Computed values

Compound & Space group & Case & Theory & Remark & Result & experiment \\
\hline
CuNiY2 & Amm2, No. 38 & - & PBEsol & - & Poisson's ratio (Hill average) 0.350; longitudinal speed of sound in a polycrystal 4.295 km/s; transverse speed of sound in a polycrystal 2.061 km/s; elastic Debye temperature 254.1 K & - \\
AlAs (aluminum arsenide) & - & at 6 gigapascals & LDA & - & Poisson's ratio (Hill average) 0.320; longitudinal speed of sound in a polycrystal 6.184 km/s; transverse speed of sound in a polycrystal 3.182 km/s; elastic Debye temperature 385.2 K & AlAs (F-43m) at ambient pressure: longitudinal speed of sound = 5.7 km/s (approximate, derived from GaAs/AlAs superlattice line frequencies with elastic model, along growth axis, Raman folded acoustic phonons); AlAs (sphalerite, F-43m) at ambient pressure: Debye temperature = 417 K; AlAs (zincblende, F-43m) at ambient pressure: Poisson's ratio = 0.3 \\
Mo5Ta3 & Im-3m, No. 229 & - & LDA & - & Poisson's ratio (Hill average) 0.322; longitudinal speed of sound in a polycrystal 5.505 km/s; transverse speed of sound in a polycrystal 2.822 km/s; elastic Debye temperature 375.8 K & - \\
Pd7Zn & Fm-3m & - & PBEsol & - & Poisson's ratio (Hill average) 0.361; longitudinal speed of sound in a polycrystal 4.847 km/s; transverse speed of sound in a polycrystal 2.262 km/s; elastic Debye temperature 311.9 K & - \\
HfSc2N & Immm, No. 71 & - & PBEsol & - & Poisson's ratio (Hill average) 0.336; longitudinal speed of sound in a polycrystal 4.877 km/s; transverse speed of sound in a polycrystal 2.422 km/s; elastic Debye temperature 311.5 K & - \\
Ni2Nb & Immm, No. 71 & - & PBEsol & - & Poisson's ratio (Hill average) 0.359; longitudinal speed of sound in a polycrystal 5.804 km/s; transverse speed of sound in a polycrystal 2.719 km/s; elastic Debye temperature 391.4 K & - \\
Pd4YMg & F-43m, No. 216 & - & HSEsol & - & Poisson's ratio (Hill average) 0.332; longitudinal speed of sound in a polycrystal 4.882 km/s; transverse speed of sound in a polycrystal 2.449 km/s; elastic Debye temperature 316.4 K & - \\
CuNiSr2 & Amm2, No. 38 & - & PBEsol & - & Poisson's ratio (Hill average) 0.264; longitudinal speed of sound in a polycrystal 3.382 km/s; transverse speed of sound in a polycrystal 1.916 km/s; elastic Debye temperature 214.9 K & - \\
half-Heusler NiLuSb & F-43m, No. 216 & at 4 gigapascals & PBEsol & - & Poisson's ratio (Hill average) 0.252; longitudinal speed of sound in a polycrystal 4.654 km/s; transverse speed of sound in a polycrystal 2.679 km/s; elastic Debye temperature 331.7 K & NiLuSb (F-43m) at ambient pressure: longitudinal speed of sound = 4.5 km/s (polycrystal, 295 K, ultrasonic pulse measurement), transverse speed of sound = 2.585 km/s (polycrystal, 295 K, ultrasonic pulse measurement) \\
SnGaYLa & Amm2, No. 38 & - & PBEsol & - & Poisson's ratio (Hill average) 0.255; longitudinal speed of sound in a polycrystal 4.251 km/s; transverse speed of sound in a polycrystal 2.438 km/s; elastic Debye temperature 268.7 K & - \\
CoTaSi & F-43m, No. 216 & - & PBEsol & - & Poisson's ratio (Hill average) 0.268; longitudinal speed of sound in a polycrystal 6.096 km/s; transverse speed of sound in a polycrystal 3.433 km/s; elastic Debye temperature 466.2 K & - \\
NbMoCo2 & Cmmm & - & PBEsol & - & Poisson's ratio (Hill average) 0.353; longitudinal speed of sound in a polycrystal 6.081 km/s; transverse speed of sound in a polycrystal 2.902 km/s; elastic Debye temperature 413.2 K & - \\
rock-salt BaO & Fm-3m & - & LDA & - & Poisson's ratio (Hill average) 0.296; longitudinal speed of sound in a polycrystal 4.737 km/s; transverse speed of sound in a polycrystal 2.549 km/s; elastic Debye temperature 310.4 K & Poisson's ratio = 0.297 (rock salt, 298 K, adiabatic, Hill average of single-crystal constants, ultrasonic pulse), longitudinal speed of sound = 4.489 km/s (rock salt, 280 K, adiabatic, Hill average of single-crystal constants, ultrasonic pulse), transverse speed of sound = 2.43 km/s (rock salt, 298 K, adiabatic, Hill average of single-crystal constants, ultrasonic pulse), Debye temperature = 296.4 K (rock salt, 280 K, from elastic constants, Hill average of single-crystal constants) \\
PtRhMo2 & Pmmm, No. 47 & - & PBEsol & - & Poisson's ratio (Hill average) 0.268; longitudinal speed of sound in a polycrystal 6.106 km/s; transverse speed of sound in a polycrystal 3.438 km/s; elastic Debye temperature 466.2 K & - \\
RbTaF6 & Fm-3m & - & LDA & - & Poisson's ratio (Hill average) 0.379 & - \\
SnS2 (tin disulfide) & Fd-3m, No. 227 & - & r2SCAN & - & Poisson's ratio (Hill average) 0.230; longitudinal speed of sound in a polycrystal 4.456 km/s; transverse speed of sound in a polycrystal 2.640 km/s; elastic Debye temperature 303.3 K & - \\
RhCr2 & Fd-3m, No. 227 & - & HISS & - & Poisson's ratio (Hill average) 0.284; longitudinal speed of sound in a polycrystal 7.229 km/s; transverse speed of sound in a polycrystal 3.967 km/s; elastic Debye temperature 578.5 K & - \\
B2 cesium iodide & - & - & PBEsol & - & Poisson's ratio (Hill average) 0.243; longitudinal speed of sound in a polycrystal 2.226 km/s; transverse speed of sound in a polycrystal 1.297 km/s; elastic Debye temperature 119.5 K & Poisson's ratio = 0.268 (CsCl structure, polycrystal, 298 K, Voigt-Reuss-Hill average of single-crystal constants, from single-crystal elastic constants), longitudinal speed of sound = 2.225 km/s (CsCl type, 286 K, Hill average from single-crystal constants, ultrasonic pulse), transverse speed of sound = 1.267 km/s (CsCl structure, polycrystal, derived from elastic constants and density, VRH average), Debye temperature = 124 K (single crystal) \\
CoRu7 & Fm-3m & - & HISS & - & Poisson's ratio (Hill average) 0.234; longitudinal speed of sound in a polycrystal 7.374 km/s; transverse speed of sound in a polycrystal 4.343 km/s; elastic Debye temperature 613.7 K & - \\
Pd3Pb & Pm-3m & - & PBEsol & - & Poisson's ratio (Hill average) 0.346; longitudinal speed of sound in a polycrystal 4.189 km/s; transverse speed of sound in a polycrystal 2.034 km/s; elastic Debye temperature 267.5 K & - \\
Al3Zn & Cmmm, No. 65 & - & PBEsol & - & Poisson's ratio (Hill average) 0.329; longitudinal speed of sound in a polycrystal 5.700 km/s; transverse speed of sound in a polycrystal 2.876 km/s; elastic Debye temperature 383.0 K & - \\
Cr5TiSe6 & P-31m, No. 162 & - & PBEsol & doubtful & Poisson's ratio (Hill average) 0.261; longitudinal speed of sound in a polycrystal 4.353 km/s; transverse speed of sound in a polycrystal 2.476 km/s; elastic Debye temperature 318.1 K & - \\
half-Heusler BiPtLu & F-43m, No. 216 & - & PBEsol & - & Poisson's ratio (Hill average) 0.311; longitudinal speed of sound in a polycrystal 3.489 km/s; transverse speed of sound in a polycrystal 1.828 km/s; elastic Debye temperature 211.8 K & Debye temperature = 190 K (cubic half-Heusler, calorimetric, specific heat) \\
PdV6Si & Pm-3, No. 200 & - & PBEsol & - & Poisson's ratio (Hill average) 0.320; longitudinal speed of sound in a polycrystal 6.838 km/s; transverse speed of sound in a polycrystal 3.517 km/s; elastic Debye temperature 498.7 K & - \\
Cu4AgHf & F-43m, No. 216 & - & HSE06 & - & Poisson's ratio (Hill average) 0.297; longitudinal speed of sound in a polycrystal 4.584 km/s; transverse speed of sound in a polycrystal 2.465 km/s; elastic Debye temperature 339.2 K & - \\
Zr3Ga & Pm-3n & - & HSE06 & - & Poisson's ratio (Hill average) 0.267; longitudinal speed of sound in a polycrystal 5.179 km/s; transverse speed of sound in a polycrystal 2.920 km/s; elastic Debye temperature 351.7 K & - \\
HfNbMo2 & Pm & - & PBEsol & - & Poisson's ratio (Hill average) 0.348; longitudinal speed of sound in a polycrystal 4.996 km/s; transverse speed of sound in a polycrystal 2.410 km/s; elastic Debye temperature 313.7 K & - \\
SnPb3O & Pm-3m, No. 221 & - & HSE06 & - & Poisson's ratio (Hill average) 0.333; longitudinal speed of sound in a polycrystal 3.016 km/s; transverse speed of sound in a polycrystal 1.508 km/s; elastic Debye temperature 171.2 K & - \\
PdPtCa2 & Fm-3m, No. 225 & - & PBEsol & - & Poisson's ratio (Hill average) 0.358; longitudinal speed of sound in a polycrystal 3.657 km/s; transverse speed of sound in a polycrystal 1.721 km/s; elastic Debye temperature 210.9 K & - \\
AuPdCa2P2 & P-6m2, No. 187 & - & PBEsol & - & Poisson's ratio (Hill average) 0.303; longitudinal speed of sound in a polycrystal 4.649 km/s; transverse speed of sound in a polycrystal 2.469 km/s; elastic Debye temperature 303.3 K & - \\
La2BaO4 & Fd-3m, No. 227 & - & PBEsol & - & Poisson's ratio (Hill average) 0.364; longitudinal speed of sound in a polycrystal 4.833 km/s; transverse speed of sound in a polycrystal 2.231 km/s; elastic Debye temperature 275.3 K & - \\
Ni2Rh3CoAl2 & Fmmm, No. 69 & - & PBEsol & - & Poisson's ratio (Hill average) 0.313; longitudinal speed of sound in a polycrystal 6.110 km/s; transverse speed of sound in a polycrystal 3.188 km/s; elastic Debye temperature 460.8 K & - \\